First-principles data

## InLu3 [Pm-3m]
DFT-r2SCAN results
computed band gap: 0.0 eV

## TlCl3 (thallium(III) chloride) [P6_3/m]
r2SCAN+rVV10 results
formation energy: -0.8 eV/atom
measured: TlCl3 (CrCl3 type): formation enthalpy -315 kJ/mol

## BiInK2 [I4_1cd]
DFT-HSE06 results
computed minimum direct band gap: 0.78 eV
computed band gap with SOC: 0.66 eV

## Li2MnOSe [P4/mmm]
r2SCAN+rVV10 results
computed band gap: 1.1 eV

## RhTi3B4 [Pmmm]
DFT-PBE results
energy above the lowest-energy combination of other phases: 8 meV/atom

## B8Se12S3I6 [P-6c2]
r2SCAN+rVV10 results
crystal density: 3.65 g/cm³
energy above the lowest-energy combination of other phases: 34 meV/atom
crystal binding energy relative to isolated atoms: 3.63 eV/atom

## NiO(OH) [Cm]
r2SCAN+rVV10 results
cell volume per atom: 8 A^3/atom

## VOF2 [P4mm]
HSE06+D3 results
cell volume per atom: 14 A^3/atom

## SnBa2Br6 [Pnma]
HSEsol results
computed minimum direct band gap: 3.87 eV
crystal density: 5.02 g/cm³

## PtRbCsC2 [P-3m1]
r2SCAN+rVV10 results
computed band gap: 1.3 eV

## GaCo4Mn2P [P4/mmm]
DFT-r2SCAN results
maximum on-site magnetic moment: 3.25 μB
saturation magnetization: 1.32 T
magnitude of the spin polarisation P at the Fermi energy: 94 %
magnetic energy difference ΔE = E_other − EFM (lowest-energy other order): 158 meV per magnetic atom

## YNi2B2C [I4/mmm]
DFT-PBE results
net spin moment: 0.0 Bohr magnetons per atom

## CdSmCsSe3 [Cmcm]
DFT-r2SCAN results
remark: 4f moments left out
net spin moment: 0.0 Bohr magnetons per atom

## Cr3Cs2S4 [Cm]
DFT-r2SCAN results
cell volume per atom: 27 A^3/atom

## NaFe4O2N3 [Cmc21]
DFT-r2SCAN results
net spin moment: 0.0 Bohr magnetons per atom

## Na2LiScO2(N3)2 [C2/m], compare: mixture
RPBE results
bandgap computed using the RPBE functional: 3.38 eV

## ScKP2S7 [C2]
HSEsol results
computed minimum direct band gap: 3.14 eV
crystal density: 2.27 g/cm³
energy above the lowest-energy combination of other phases: -18 meV/atom

## LiV2O4 [C2/m]
r2SCAN+U results
formation energy: -2.4 eV/atom

## MgNa5SiAs [Pmma]
DFT-PBE results
cell volume per atom: 25 A^3/atom

## V2KF6 [P4/mmm]
r2SCAN+U results
formation energy: -3.1 eV/atom

## LiRaAs [P63/mmc]
r2SCAN+rVV10 results
net spin moment: 0.0 Bohr magnetons per atom

## In2Pd3MgLi2 [Immm], NSP calculation
r2SCAN+rVV10 results
cell volume per atom: 16 A^3/atom

## ordered Mg0.8Zn0.2O [I4/m]
DFT-r2SCAN results
crystal density: 4.30 g/cm³
energy above the lowest-energy combination of other phases: 17 meV/atom
crystal binding energy relative to isolated atoms: 4.94 eV/atom

## CoRbS2 [R-3m]
DFT-r2SCAN results
computed band gap: 1.3 eV

## IrRhYSi2 [P4/nmm]
DFT-r2SCAN results
crystal density: 8.84 g/cm³
energy above the lowest-energy combination of other phases: 39 meV/atom
crystal binding energy relative to isolated atoms: 6.36 eV/atom
density of states at the Fermi energy: 0.49 per eV per atom

## Ag2NaKO4 [Pmmn]
DFT-r2SCAN results
shear modulus μ: 13 GPa
Young modulus: 34 GPa

## BeLiBO3 [P-1]
DFT-r2SCAN results
cell volume per atom: 8 A^3/atom
measured: volume 8.54 Å³/atom (293 K, diffraction)

## HgCuCaF7 [R-3]
DFT-PBEsol results
W (frontier d-orbital bandwidth): 0.37 eV
largest transfer integral within the frontier d-band manifold: 0.057 eV
variation in orbital energy among the frontier d orbitals: 0.00 eV

## Cs3VO8C [Cm]
DFT-HSE06 results
computed band gap: 4.1 eV

## PdS2Br6 [P-1]
r2SCAN+rVV10 results
crystal density: 4.24 g/cm³
energy above the lowest-energy combination of other phases: 20 meV/atom
crystal binding energy relative to isolated atoms: 2.33 eV/atom

## Re2SiO6 [P-31m]
r2SCAN+U results
cell volume per atom: 9 A^3/atom

## Ga3O4F [P-3]
r2SCAN+rVV10 results
net spin moment: 0.0 Bohr magnetons per atom